DFT results

fluorite-type nickel disilicide by DFT-r2SCAN -> V/N 13.0 Å^3/atom; vs observed: volume = 13.17 Å³/atom (diffraction)
NbReGe$_{2}$Si$_{2}$ (Cm), -0.5% (001) biaxial strain by MACE-MPA-0 (machine-learned potential) -> V/N 14.4 Å^3/atom
AlBP$_{2}$ (C2/m), at 4 gigapascals by optB88-vdW -> V/N 14.3 Å^3/atom
GaB$_{3}$N$_{2}$P$_{2}$ (Cm), -2% (001) biaxial strain by PBE+D3(BJ) -> V/N 10.6 Å^3/atom